{"formula": "trigonal Ti2CrN3", "sg": "P-3m1", "case": "+3% uniaxial strain parallel to [0001]", "xc": "PBE", "computed band gap [eV]": 0.00}
{"formula": "monoclinic LaTiFe4Si4", "sg": "C2/m", "case": "+3% [010] uniaxial strain, lateral dimensions fixed", "xc": "BLYP", "density of states within about 0.2 eV of the Fermi level [states/eV per atom]": 0.867}
{"formula": "AlB12C2", "sg": "R-3m", "xc": "PBEsol", "volume [Å³/atom]": 7.7}
{"formula": "Rb4CuBiBr3", "sg": "P-6m2", "xc": "PBE", "density [g/cm³]": 3.229, "mean distance to the nearest neighbour [Å]": 3.339, "lattice constant a [Å]": 10.30, "lattice constant c [Å]": 4.781, "mean distance from the Bi site to its 2 nearest neighbours [Å]": 2.390}
{"formula": "monoclinic In2GaAlP4", "sg": "Cm", "xc": "PBE", "density [g/cm³]": 3.977, "mean distance to the nearest neighbour [Å]": 2.433, "lattice constant a [Å]": 14.99, "lattice constant b [Å]": 4.041, "lattice constant c [Å]": 7.005, "β of the conventional cell [°]": 117.6}
{"formula": "orthorhombic TaMoIrAg", "sg": "Pmm2", "xc": "PET-OMat-S (machine-learned potential)", "lowest optical phonon at the zone centre (negative if imaginary) [cm⁻¹]": 59.50}
{"formula": "RbAgO", "sg": "I4/mmm", "case": "-1.5% biaxial strain in the (001) plane, other dimensions held", "xc": "rSCAN", "computed band gap [eV]": 1.90}
{"formula": "hexagonal Ga2CGe", "sg": "P6_3/mmc", "xc": "r2SCAN", "computed band gap [eV]": 0.00}
{"formula": "tetragonal MgIn2TiO6", "sg": "P4/mmm", "xc": "PW91", "remark": "doubtful: it includes the strain energy of another functional's geometry", "formation energy [eV/atom]": -1.74}
{"formula": "hexagonal GaN (gallium nitride)", "sg": "P6_3/mmc", "experiment": "GaN (P63mc): volume 11.52 Å³/atom (diffraction)", "xc": "r²SCAN+D4", "volume [Å³/atom]": 11.1}
{"formula": "SnGe5", "sg": "Imm2", "xc": "PBEsol", "density of states within about 0.2 eV of the Fermi level [states/eV per atom]": 0.034}
{"formula": "cubic HfW", "sg": "Pm-3m", "case": "(110) plane strained biaxially by +2.4%", "xc": "LDA", "volume [Å³/atom]": 17.8}
{"formula": "orthorhombic CoAs (cobalt arsenide)", "sg": "Pnma", "experiment": "volume 13.52 Å³/atom (diffraction)", "xc": "SevenNet-l3i5 (machine-learned potential)", "volume [Å³/atom]": 13.4}
{"formula": "trigonal Al2Cu", "sg": "P-3m1", "case": "+1.5% [1-100] uniaxial strain, lateral dimensions fixed", "xc": "PET-MAD-S 1.6 (machine-learned potential)", "energy relative to the unstrained cell [meV/atom]": 1.427, "uniaxial stress, positive in tension [GPa]": 2.103}
{"formula": "MnP-type nickel monosilicide", "experiment": "formation enthalpy -86.3 kJ/mol", "xc": "LDA", "formation energy [eV/atom]": -0.55}
{"formula": "trigonal TiSnSe4", "sg": "P3m1", "case": "P3m1 ordering, 50% unlike pairs", "xc": "MACE-MPA-0 (machine-learned potential)", "remark": "doubtful: it includes the strain energy of another functional's geometry", "formation energy [eV/atom]": -0.67}
{"formula": "trigonal TiMoAlC", "sg": "P-3m1", "case": "(0001)-plane biaxial strain: +3%, cell clamped out of plane", "xc": "PBEsol", "mean distance to the nearest neighbour [Å]": 2.294, "shortest distance from Ti to its first shell of neighbours [Å]": 2.123, "longest distance from Ti to its first shell of neighbours [Å]": 2.123}
{"formula": "trigonal ordered InAs0.5Sb0.5", "sg": "P3m1", "xc": "PET-MAD-S 1.6 (machine-learned potential)", "remark": "without LO-TO splitting", "highest zone-center phonon frequency [cm-1]": 205}
{"formula": "B2 TiZn", "sg": "Pm-3m", "xc": "PBE", "remark": "without LO-TO splitting", "highest zone-center phonon frequency [cm-1]": 224}
{"formula": "trigonal Sc2Ge2Te5", "sg": "P-3m1", "case": "(11-20) plane strained biaxially by +0.5%", "xc": "r²SCAN+rVV10", "volume [Å³/atom]": 28.8}
{"formula": "SrHgF3", "sg": "R3c", "xc": "PET-MAD-S 1.6 (machine-learned potential)", "bulk modulus [GPa]": 48}
{"formula": "Ba2H3NO6", "sg": "P-62m", "case": "+3.6% biaxial strain in the (0001) plane", "experiment": "unstrained Ba2H3NO6 (P-62m): a = 6.907, c = 3.803 Å (150 K, diffraction)", "xc": "PBEsol", "lattice constant a [Å]": 7.140, "lattice constant c [Å]": 3.679, "density [g/cm³]": 3.963, "mean distance to the nearest neighbour [Å]": 1.376, "shortest distance from Ba to its first shell of neighbours [Å]": 2.784, "longest distance from Ba to its first shell of neighbours [Å]": 3.091}
{"formula": "wurtzite mercury selenide", "sg": "P6_3mc", "case": "at the lattice parameters of CdSe", "xc": "PBEsol", "mean distance to the nearest neighbour [Å]": 2.635, "mean distance from the Hg site to its 4 nearest neighbours [Å]": 2.638}
{"formula": "monoclinic YLuSi2O7", "sg": "C2", "xc": "SCAN", "computed band gap [eV]": 5.18}